Calculated properties

Calculations on 2H-BaNiO3 (P63/mmc) (-0.75% biaxial strain in the (10-10) plane) with DFT-PBEsol (remark: doubtful) yield a mean high-frequency relative permittivity of 6.340 and a direction-averaged n(0) of 2.518.

Calculations on monoclinic Cu$_2$CdSnSe$_3$Te (Cm) with PET-OMAD-S+D3(BJ) (machine-learned potential) yield a mean atomic volume of 24.4 Å3/atom.

With r²SCAN+D3(BJ), we obtain for LaBiO2Se (P21/m) (remark: doubtful: it includes the strain energy of another functional's geometry) a ΔE$_f$ of -2.22 eV/atom.

With PET-MAD-S 1.6 (machine-learned potential), we obtain for orthorhombic nickel silicide (NiSi) (Pmmn) (remark: without LO-TO splitting) a highest-frequency Γ mode without LO–TO splitting of 424 cm^-1. When NiSi (Pnma) is measured, the highest zone-centre phonon is 398 cm⁻¹ (film, Raman scattering at room temperature).

With DFT (r2SCAN), we obtain for W (P6/mmm) a theoretical density of 18.74 g/cm^3, an average distance from each atom to its closest neighbor of 2.590 Å, a lattice parameter a of 4.668 Å, a cell parameter along the c axis of 2.590 Å and a W-site bond distance averaged over the first neighbor shell of 2.816 Å. Experiment gives W (cubic, Im-3m) a density of 19.3 g/cm³.

Calculations on hexagonal lanthanum copper antimonide (LaCuSb) (P$\bar{6}$m2) with LDA (VWN) yield a DOS near E$_F$ (about ±0.2 eV) of 0.851 states/eV per atom and a mean magnitude of the group velocity on the Fermi surface of 2.895 10⁵ m/s.

Calculations on rhombohedral vanadium iron aluminum silicide (VFe$_4$AlSi$_2$) (R$\bar{3}$m) with hybrid DFT (HSE06) yield a computed lowest direct band-gap energy E$_{dir}$ of 1.730 eV.

Calculations on tetragonal Ca-Li-Pb compound CaLiPb (I4/mmm) with hybrid DFT (HSE06) yield a computed band gap of 0.00 eV.

Calculations on rhombohedral Mg-Ga compound Mg$_2$Ga$_3$ (R$\bar{3}$m) with PET-OMat-S (machine-learned potential) (remark: without LO-TO splitting) yield a highest-frequency Γ mode without LO–TO splitting of 252 cm^-1.

With DFT-PBEsol, we obtain for rock-salt BaO (Fm-3m) (remark: doubtful; without LO-TO splitting) a highest-frequency Γ mode without LO–TO splitting of 78 cm^-1. When it is measured, the highest zone-centre phonon is 146 cm⁻¹ (infrared TO mode).

Calculations on Co4RuWSi4 (Cmmm) with DFT (LDA) yield a mean atomic volume of 11.9 Å3/atom.

Calculations on FeB2 (Pmmn) with HSEsol yield a computed band gap of 0.00 eV.

Calculations on Ba3Ga2O6 (I4/mmm) with DFT-PBEsol yield an electron effective mass m* of 0.34 m_e.

With PET-MAD-S 1.6 (machine-learned potential), we obtain for chalcostibite CuSbS2 (Pnma) (-0.5% biaxial strain in the (001) plane) a mean atomic volume of 20.8 Å3/atom. In experiments on unstrained CuSbS2 (Pnma), the volume is 20.70 Å³/atom (diffraction).

Calculations on trigonal In$_3$BN$_2$P$_2$ (P3m1) with DFT (r2SCAN) (remark: without LO-TO splitting) yield a highest-frequency Γ mode without LO–TO splitting of 917 cm^-1.

With DFT (LDA), we obtain for hexagonal Ag-Cu-In compound Ag$_2$Cu$_3$In (P$\bar{6}$2m) a ΔE$_f$ of 0.08 eV/atom.